Simulation summary

Co₂NiCu (No. 11), -3% uniaxial strain along [100]
functional: EAM (force field)
cell volume per atom: 11 A^3/atom

Hg2Zn3Te5 (R3m)
functional: Stillinger-Weber (force field)
Hill-averaged shear modulus GH: 17.75 GPa
Young's modulus (Voigt–Reuss–Hill average): 47.48 GPa
elastic stiffness constant C11: 79.30 GPa
elastic stiffness constant C12: 38.47 GPa
elastic stiffness constant C13: 33.35 GPa
elastic stiffness constant C33: 71.45 GPa

digallium trisulfide (No. 8)
functional: DFT-PBEsol
effective mass of electrons: 0.31 m0

Mg₂PtGaO₆ (No. 146)
functional: DFT-PBEsol
formation energy: -1.7 eV per atom

Ti₈Co₄SnSb₃ (No. 8)
functional: hybrid DFT (HSE06)
electronic DOS in a window of about ±0.4 eV centered on the Fermi energy: 0.496 states/eV per atom

Fe₅Pb (No. 123), spins ferromagnetic
functional: vdW-DF
theoretical bandgap energy: 0.0 eV

ZrSnSe₂S₂ (No. 81), at 4.5 GPa
functional: DFT-PBEsol
effective mass of electrons: 0.47 m0

stannous telluride (No. 62)
functional: OFR2
absorption edge at α = 10 μm⁻¹: 1.180 eV
reflectance at 589 nm: 55.61 %
n(589 nm): 4.786
k (589 nm): 3.106
n(193 nm): 0.924
k (193 nm): 1.850
observed: SnTe (rock salt, Fm-3m): refractive index = 6.5 (300 K)

Hg2Zn5S5Se2 (R3m), +0.8% biaxial strain in the (0001) plane
functional: hybrid DFT (HSE06)
εzz (z normal to the (0001) plane): -0.532 %

MnAg₆Pt₂ (No. 71), spins ferromagnetic
functional: DFT (r2SCAN)
electronic DOS in a window of about ±0.4 eV centered on the Fermi energy: 0.262 states/eV per atom
spin polarization near the Fermi level: 1.34 %
maximum local spin moment: 4.222 Bohr magnetons

V₂Ni₁₂Si₇ (No. 147)
functional: MACE-MPA-0 (machine-learned potential)
bulk modulus B: 159 GPa

ZrTaSnS6 (Cm)
functional: hybrid DFT (HSE06)
remark: doubtful: it includes the strain energy of another functional's geometry
formation energy: -1.1 eV per atom

BaCrF₆ (No. 166), spins alternating (10-10) planes
functional: DFT-PBEsol
theoretical bandgap energy: 0.0 eV

Ga₃AlBSb₅ (No. 160), +3% biaxial strain in the (0001) plane
functional: TASK
electronic DOS in a window of about ±0.2 eV centered on the Fermi energy: 0.043 states/eV per atom

InSbSe₂ (No. 12)
functional: RPA@r²SCAN
formation energy: -0.4 eV per atom

hexagonal vanadium diboride
functional: PET-OMat-S (machine-learned potential)
cell volume per atom: 8 A^3/atom
observed: volume = 7.82 Å³/atom (diffraction)